First-principles data

La2Te5 (space group P2_1/m, monoclinic), Se substitutional on Te (site 5 of 5), 1/20 substitution; r²SCAN+D3(BJ) (remark: doubtful); lattice constant c: 22.67 Å
Pb4Sn2SeTe5 (space group P3m1, trigonal), Sb substitutional on Sn (next to 3 Se and 3 Te), 1/6 substitution; r²SCAN (remark: doubtful); lattice constant c: 22.51 Å
NiSi (nickel monosilicide) (space group Pmmn, orthorhombic); r²SCAN; lattice constant c: 4.671 Å; vs expt.: c = 4.698 Å (powder XRD, on the paper's own axes)
CrF5 (chromium pentafluoride) (space group Pbcm, orthorhombic), vanadium substitutional on Cr, 1/4 substitution; r²SCAN+rVV10; lattice constant c: 5.479 Å; mean distance from the doped site to its 4 nearest neighbours: 1.715 Å; change in volume per atom: 0.501 %
BiSb3S6 (space group P2_1/m, monoclinic), As substitutional on Sb (site 1 of 3), 16.7% As doping; HSE06 (remark: doubtful); lattice constant c: 12.00 Å